With r2SCAN meta-GGA, we obtain for Ca$_3$Sb (space group C2/m, monoclinic) a volume of 34.6 Å³/atom. Calculations on Se$_5$SnWZn (space group C2, monoclinic) with r2SCAN+rVV10 yield a volume of 23.6 Å³/atom. Calculations on olivine-type GeMg$_2$S$_4$ with r2SCAN meta-GGA yield a volume of 20.6 Å³/atom. Calculations on NbCo2CdP3 (space group Amm2) with r2SCAN+rVV10 yield a volume of 14.5 Å³/atom. Calculations on Pd2Au2MoTe5 (space group P312) with r2SCAN+rVV10 yield a volume of 23.9 Å³/atom. With r2SCAN meta-GGA, we obtain for H$_7$Li$_{10}$Rh$_2$ (space group Pmm2, orthorhombic) a volume of 10.0 Å³/atom. With r2SCAN meta-GGA, we obtain for Ni$_3$PdSb$_3$ (space group R-3m, rhombohedral) a volume of 17.1 Å³/atom. With r2SCAN+rVV10, we obtain for NiSbSi$_2$ (space group C2/m, monoclinic) a volume of 17.7 Å³/atom. With r2SCAN meta-GGA, we obtain for N$_5$WY$_3$ (space group P-43m, cubic) a volume of 15.2 Å³/atom. Calculations on GeSe$_5$V$_2$ (space group C2/m, monoclinic) with r2SCAN+rVV10 yield a volume of 22.2 Å³/atom. With r2SCAN meta-GGA, we obtain for AsCrNdO (space group P4/nmm, tetragonal) a volume of 18.1 Å³/atom. When AsCrNdO (P4/nmm) is measured, the volume is 17.49 Å³/atom (300 K, diffraction). With HSE06+D3, we obtain for La$_3$MoS$_6$ (space group P2$_1$/m, monoclinic) a volume of 21.6 Å³/atom. With r2SCAN meta-GGA, we obtain for cubic CaZrF6 (space group Fm-3m) a volume of 19.4 Å³/atom. With r2SCAN+U, we obtain for O$_6$Ti$_2$Zr (space group Pnma, orthorhombic) a volume of 10.6 Å³/atom. Calculations on SrYScO4 (space group P-62m) with r2SCAN meta-GGA yield a volume of 13.2 Å³/atom. With r2SCANh, we obtain for Li17Mg5Mn4N16 (space group P1) a volume of 10.0 Å³/atom. With r2SCAN meta-GGA, we obtain for AlGe$_2$Ni (space group P4/nmm, tetragonal) (nonmagnetic calculation) a volume of 16.0 Å³/atom. With r2SCAN meta-GGA, we obtain for CoInSn$_2$ (space group Cmcm, orthorhombic) a volume of 21.4 Å³/atom. Calculations on AlO$_5$SbSr$_2$ (space group Pca2$_1$, orthorhombic) with r2SCAN meta-GGA yield a volume of 15.8 Å³/atom. Calculations on Ga$_2$O$_5$Ru (space group P2/m, monoclinic) with r2SCAN meta-GGA yield a volume of 11.1 Å³/atom. With r2SCAN meta-GGA, we obtain for Cu$_2$Se (cuprous selenide) (space group P4$_3$2$_1$2, tetragonal) a volume of 16.3 Å³/atom. In experiments on Cu2Se (F-43m), the volume is 16.60 Å³/atom (diffraction). With r2SCAN meta-GGA, we obtain for InMoO$_3$ (space group P2$_1$/c, monoclinic) a volume of 13.7 Å³/atom. With r2SCAN meta-GGA, we obtain for Mg2RhPt (space group Fm-3m) a volume of 15.0 Å³/atom. With r2SCAN meta-GGA, we obtain for TiV3B8 (space group P6/mmm) a volume of 7.9 Å³/atom.